Computed values

PBEsol gives AuMgPt₄ in P6̄ a volume of 15.4 Å³ per atom.
MACE-MPA-0 (machine-learned potential) predicts that Sr2SnS4 in Ama2 (+2.4% biaxial strain in the (010) plane, other dimensions held) has an energy relative to the unstrained cell of 8.080 meV/atom and a mean in-plane stress, positive in tension of 1.816 GPa.
PBEsol gives Ta₂NbCo₉ in R3m an energy of formation of -0.26 eV per atom.
PBEsol predicts that rock-salt TiN in Fm-3m has a volume of 9.3 Å³ per atom. Experimentally, it has a volume of 9.51 Å³/atom (diffraction).